First-principles data

Crystal, Space group, Case, measured, Theory, Result
BCo2, Fddd, in the ferromagnetic phase, -, r2SCAN meta-GGA, heat of formation -0.21 eV per atom
Fe2Te3Tl, Cmcm, -, -, DFT-LDA, electronic DOS in a window of about ±0.4 eV centered on the Fermi energy 0.842 states/eV per atom; spin polarisation in the vicinity of the Fermi level -10.14 %; largest single-site spin moment (m_max) 1.537 Bohr magnetons
CoFe3Pt4, C2/m, -, -, r2SCAN-L, calculated VBM–CBM gap 0.00 eV
C6H10O3, P3_2, -, -, HSE06+D3(BJ), calculated minimum vertical band gap 6.387 eV
chalcopyrite As2SnZn, -, +0.75% equibiaxial strain in (001), unstrained As2SnZn (I-42d): volume 25.04 Å³/atom (diffraction), DFT (PBEsol), cell volume per atom 25.2 Å³ per atom
FeRh4Zn2Sn, P4/mmm, -, -, PBEsol+DMFT, largest screened d-shell local moment in the paramagnetic phase 3.007 Bohr magnetons; instantaneous d-shell moment (maximum over sites) 3.130 Bohr magnetons
Ta2Fe3Co, R-3m, spins parallel, -, DFT (PBEsol), lattice parameter a 4.682 angstrom; cell length c 11.74 angstrom; mass per unit volume 13.15 g/cc; average nearest-neighbor distance 2.484 angstrom
ZrTiSi2Se2, P4mm, -, -, r2SCAN meta-GGA, cell volume per atom 17.9 Å³ per atom
Cd6FNSi2, Fm-3m, -, -, r2SCAN meta-GGA, electronic DOS in a window of about ±0.2 eV centered on the Fermi energy 0.329 states/eV per atom
As2CoK2, Cmcm, -, -, DFT (PBE), lattice parameter a 6.701 angstrom; b lattice parameter 14.80 angstrom; cell length c 5.528 angstrom
Ba2O5W, Pnma, shear strain of +2.25% between the [001] and [100] directions, -, DFT (PBEsol), ΔE vs. the undeformed cell 1.193 meV/atom; shear stress σs 1.123 GPa
N3NbSr2, C2/c, -, -, HSE06 hybrid DFT, calculated VBM–CBM gap 3.40 eV